DFT-LDA gives SnGe3Se4 (Pm) (remark: without LO-TO splitting) an ω_max(Γ) of 217 1/cm.

GGA-PBEsol predicts that Mg3Zn3W2N8 (Pm) (+1.5% biaxial strain in the (001) plane) has a direction-averaged hole mass m_h (harmonic mean) of 1.316 m0, a strain energy of 3.794 meV atom⁻¹ and a mean in-plane normal stress in the tension-positive convention of 3.342 GPa.

GGA-PBEsol gives Hf4CN3 (Cmmm) (-3% uniaxial deformation along [100]) a D(E) averaged from about 0.2 eV below to about 0.2 eV above E_F of 0.249 states/eV per atom, a strain energy of 15.37 meV atom⁻¹ and a uniaxial normal stress (compression negative) of -14.03 GPa.

GGA-PBEsol gives LaLuAl2O6 (lanthanum lutetium aluminum oxide) (P-3m1) (remark: doubtful: it includes the strain energy of another functional's geometry) an E_f of -3.16 eV/atom.

GGA-PBE gives a sheet of MoTe2 a mean in-plane stiffness (2D Young's modulus) of 77.25 N/m.

GGA-PBE predicts that silver tantalate (AgTaO3) (Pm-3m) ((001)-plane biaxial strain: -1%) has an electron effective mass of 0.33 m0.

r²SCAN gives SrSeS (Cc) an E_f of -1.58 eV/atom.

GGA-PBE gives alpha-disodium disulfide ((0001)-plane biaxial strain: -1%) a direction-averaged hole mass m_h (harmonic mean) of 1.059 m0, a strain energy of 1.258 meV atom⁻¹ and a mean in-plane normal stress in the tension-positive convention of -0.678 GPa.

GW (G₀W₀@PBE) gives 2H-tungsten(IV) selenide (+1% uniaxial deformation along [11-20]) a theoretical energy band gap of 1.15 eV. Experiment gives unstrained WSe2 (2H, P63/mmc) a band gap of 1.2 eV.

GGA-PBEsol predicts that Fe2CoNi intermetallic (P4/mmm) ((001)-plane biaxial strain: +1%) has a net spin moment of 1.64 Bohr magnetons per atom.

GGA-PBEsol predicts that GeSiO4 (I41md) has an atomic volume of 8.6 Å³ per atom.

GFN1-xTB (tight binding) gives CuBr (P63mc) an atomic volume of 24.5 Å³ per atom. When it is measured, the volume is 23.77 Å³/atom (diffraction).

PET-MAD-S 1.6 (machine-learned potential) predicts that TiVSi4 (titanium vanadium silicide) (Amm2) (remark: without LO-TO splitting) has an ω_max(Γ) of 475 1/cm.

GGA-PBEsol predicts that VNbO4 (vanadium niobium oxide) (Cmmm) (-3% uniaxial deformation along [100]) has a unit-cell edge length a of 6.372 Å, a lattice constant b of 6.624 Å, a c lattice constant of 3.016 Å, a density of 5.423 g/cc, an average nearest-neighbor distance of 1.959 Å and a d_min(Nb–first shell) of 1.956 Å.

CHGNet 0.3.0 (machine-learned potential) predicts that La2FeTiO6 (lanthanum iron titanium oxide) (P4/mmm) has a lowest zone-centre optic mode frequency (negative when imaginary) of -226.8 1/cm.

GGA-PBEsol predicts that LaIrP (I41md) (-1.5% biaxial strain in the (110) plane) has a D(E) averaged from about 0.2 eV below to about 0.2 eV above E_F of 0.649 states/eV per atom, a strain energy of 6.678 meV atom⁻¹ and a mean in-plane normal stress in the tension-positive convention of -3.504 GPa.

GGA-PBE gives NiAs-type PtPb a D(E) averaged from about 0.2 eV below to about 0.2 eV above E_F of 0.525 states/eV per atom, a shear modulus (VRH average) of 29.17 GPa, an E_VRH of 78.98 GPa, an elastic tensor component C11 of 114.0 GPa, an elastic tensor component C12 of 74.86 GPa and an elastic tensor component C13 of 62.41 GPa.

HSE06@PBE gives In5GaP6 (indium gallium phosphide) (Pm) a theoretical energy band gap of 1.52 eV.

MACE-MPA-0 (machine-learned potential) gives IrCoNi2Si4 (iridium cobalt nickel silicide) (Pm) a shear modulus (VRH average) of 79.51 GPa and an E_VRH of 206.7 GPa.

HSE predicts that a sheet of LiAlCl4 (on the lattice of LiGaCl4) has an ionization energy of 8.75 eV.

r²SCAN gives Mn3BN3 (P4/mmm) (remark: doubtful: it includes the strain energy of another functional's geometry) an E_f of -0.30 eV/atom.

PET-OMat-S (machine-learned potential) predicts that Ir3Ag2Cu intermetallic (P3m1) has a shear modulus (VRH average) of 70.01 GPa, an E_VRH of 186.9 GPa, an elastic tensor component C11 of 347.6 GPa, an elastic tensor component C12 of 148.5 GPa, an elastic tensor component C13 of 111.9 GPa and an elastic tensor component C33 of 276.2 GPa.

PET-OMat-S (machine-learned potential) gives ZrScInC (P-6m2) a bulk modulus of 88 GPa.

GGA-PBEsol predicts that NbW2Si6 (niobium tungsten silicide) (C222) (+1% uniaxial deformation along [100]) has a unit-cell edge length a of 4.717 Å, a lattice constant b of 8.025 Å, a c lattice constant of 6.521 Å, a density of 8.464 g/cc, an average nearest-neighbor distance of 2.541 Å and a d_min(Si–first shell) of 2.527 Å.

SevenNet-0 (machine-learned potential) predicts that PbSn2C3 (lead tin carbide) (P3m1) (-3% uniaxial deformation along [0001]) has a strain energy of 9.862 meV atom⁻¹ and a uniaxial normal stress (compression negative) of -6.256 GPa.

PBE+U gives CsTl2FeF5 (cesium thallium iron fluoride) (P4/mbm) a net spin moment of 0.44 Bohr magnetons per atom.

GGA-PBEsol predicts that NaMgPt4 intermetallic (P-6) has an atomic volume of 15.4 Å³ per atom.

GGA-PBE gives GaBP2 (P-4m2) a lowest zone-centre optic mode frequency (negative when imaginary) of 86.70 1/cm.

PBE+D3(BJ) gives VNb3S4Se4 (P-3m1) ((0001)-plane biaxial strain: +1%) a unit-cell edge length a of 3.376 Å, a c lattice constant of 23.41 Å, a density of 5.559 g/cc, an average nearest-neighbor distance of 2.496 Å, a d_min(Se–first shell) of 2.489 Å and a distance from selenium to the furthest atom in its first coordination sphere of 2.595 Å.

GGA-PBE predicts that Nb5CrRu10B4 (niobium chromium ruthenium boride) (P4/m) has an E_f of -0.40 eV/atom.

GFN1-xTB (tight binding) gives PtS2 (P-3m1) (-0.8% uniaxial strain along [1-100]) a lowest zone-centre optic mode frequency (negative when imaginary) of 186.6 1/cm.

GGA-PBEsol predicts that GeNbCSn (P3m1) has a D(E) averaged from about 0.2 eV below to about 0.2 eV above E_F of 0.650 states/eV per atom.